{"compound": "1T-TiSe₂", "space_group": "P3̄m1", "method": "r²SCAN+D3(BJ)", "cell volume per atom [Å3/atom]": 21.8, "experimental value": "volume 21.60 Å³/atom (diffraction)"}
{"compound": "Ti₂RuRh", "space_group": "Fm3̄m", "method": "r2SCAN", "cell volume per atom [Å3/atom]": 14.5}
{"compound": "TlAuI₆", "space_group": "C2/m", "method": "MACE-MPA-0 (machine-learned potential)", "cell volume per atom [Å3/atom]": 46.7}
{"compound": "Hf₃Nb₃Sn₂", "space_group": "R3̄", "method": "r2SCAN", "cell volume per atom [Å3/atom]": 20.1}
{"compound": "Mo3Se3STe2", "space_group": "Cm", "method": "r²SCAN+rVV10", "cell volume per atom [Å3/atom]": 21.9}
{"compound": "ScMnPb", "space_group": "P4/nmm", "method": "r2SCAN", "cell volume per atom [Å3/atom]": 21.9}
{"compound": "Mg₄Pt₂Ag", "space_group": "R3̄m", "method": "LDA+SOC", "cell volume per atom [Å3/atom]": 17.2}
{"compound": "Hf5TaRu6", "space_group": "Immm", "method": "r2SCAN", "cell volume per atom [Å3/atom]": 16.6}